Computed values

Calculations on (Zn, V)-codoped w-AlN with Zn on 33.3% and V on 16.7% of cation sites (stress-free, Al₂₄Zn₁₆V₈N₄₈ SQS supercell, one configuration) with HSE06 (remark: not checked against measurements) yield a cell parameter a of 3.174 angstrom and a unit-cell parameter c of 5.071 angstrom.
With LDA, we obtain for Zn₀.₆₇Mg₀.₃₃O (wurtzite), In content 8.33% of cation sites, compensating cation vacancies 4.17% of cation sites (stress-free, Zn₂₆Mg₁₆In₄O₄₈ SQS supercell, one configuration) (remark: not checked against measurements) a cell parameter a of 3.292 angstrom and a unit-cell parameter c of 4.914 angstrom.
With r2SCAN+rVV10, we obtain for perovskite SrTiO3 with 4 Ba for Sr in 8 formula units (one quasi-random cell, (001) film at +3% biaxial strain, space group Ama2, pseudocubic axes a ≤ b) (remark: not checked against measurements; for one orientation of the dopants) a lattice parameter along the a axis of 4.069 angstrom, a lattice parameter b of 4.069 angstrom, a c-axis length of 3.861 angstrom, a V_cell/Z of 63.92 Å3 and a mean metal–anion–metal bridging angle between octahedra of 170.1 °.
With PBEsol, we obtain for CaAg (space group Cmcm) (b > c > a) a unit-cell edge length a of 4.008 angstrom, a lattice parameter b of 11.173 angstrom and a c-axis length of 4.610 angstrom. Experiment gives CaAg (Cmcm) a = 4.08, b = 11.48, c = 4.65 Å (diffraction, on the paper's own axes).
With PBEsol, we obtain for perovskite SrTiO3 ((111) film at +2% biaxial strain, space group Cc, pseudocubic axes a ≤ b ≤ c) (remark: not checked against measurements; functionals give different space groups) a lattice parameter along the a axis of 3.928 angstrom, a lattice parameter b of 3.932 angstrom, a c-axis length of 3.933 angstrom, a V_cell/Z of 60.72 Å3, a mean metal–anion–metal bridging angle between octahedra of 170.0 ° and a maximum lattice angle deviation from 90° of 1.2 °.
With PBEsol, we obtain for Ruddlesden-Popper Sr2TiO4 with 4 Pb for Sr in 4 formula units (lowest arrangement found, stress-free, space group P21/m, the ideal Ruddlesden-Popper cell's axes a ≤ b) (remark: not checked against measurements) a lattice parameter along the a axis of 3.888 angstrom, a lattice parameter b of 4.000 angstrom, a c-axis length of 12.517 angstrom, a V_cell/Z of 96.96 Å3, a mean metal–anion–metal bridging angle between octahedra of 173.2 ° and a maximum lattice angle deviation from 90° of 4.9 °.
With PBEsol, we obtain for zb-GaN:Zn,Ta with Zn on 33.3% and Ta on 16.7% of cation sites (stress-free, Ga₂₄Zn₁₆Ta₈N₄₈ SQS supercell, one configuration) (remark: not checked against measurements) a cell parameter a of 4.581 angstrom.
With r2SCAN+rVV10, we obtain for wurtzite AlN with In on 16.7% of the cation sites, with the dopants confined to every second basal plane (stress-free, Al40In8N48 cell) (remark: not checked against measurements) a cell parameter a of 3.171 angstrom and a unit-cell parameter c of 5.112 angstrom.
Calculations on TiO₂:La (rutile, 2 La_Ti + 1 V_O in 8 f.u.) (most energetically favorable configuration examined, (101) film epitaxially constrained to the SnO₂ lattice, symmetry P1, ideal rutile parent-cell axes) with PBEsol (remark: not checked against measurements; the rutile cell is probably only metastable; the rutile cell is partly reconstructed; for one orientation of the dopants) yield a lattice parameter along the a axis of 5.046 angstrom, a lattice parameter b of 4.811 angstrom, a c-axis length of 3.156 angstrom, a V_cell/Z of 37.13 Å3 and a maximum lattice angle deviation from 90° of 12.5 °.
With r2SCAN+rVV10, we obtain for TiO₂:Sc (rutile, 2 Sc_Ti + 1 V_O in 8 f.u.) (pseudomorphic (110) film on MoO₂, lowest-energy arrangement identified, monoclinic Cm, parent rutile axes, a ≤ b) (remark: not checked against measurements; for one orientation of the dopants) a lattice parameter along the a axis of 4.983 angstrom, a lattice parameter b of 4.994 angstrom, a c-axis length of 2.782 angstrom, a V_cell/Z of 34.40 Å3 and a maximum lattice angle deviation from 90° of 6.5 °.
Calculations on rutile TiO2 with 2 Al for Ti and 1 O vacancy in 8 formula units (lowest arrangement found, (101) film clamped to the lattice of SnO2, space group P1, the ideal rutile cell's axes) with PBEsol (remark: not checked against measurements) yield a lattice parameter along the a axis of 4.755 angstrom, a lattice parameter b of 4.770 angstrom, a c-axis length of 2.909 angstrom, a V_cell/Z of 32.88 Å3 and a maximum lattice angle deviation from 90° of 3.7 °.
With r2SCAN+rVV10, we obtain for (Ga, La)-codoped w-AlN with Ga on 4.17% and La on 4.17% of cation sites (stress-free, Al₄₄Ga₂La₂N₄₈ SQS supercell, one configuration) (remark: not checked against measurements) a cell parameter a of 3.143 angstrom and a unit-cell parameter c of 5.040 angstrom.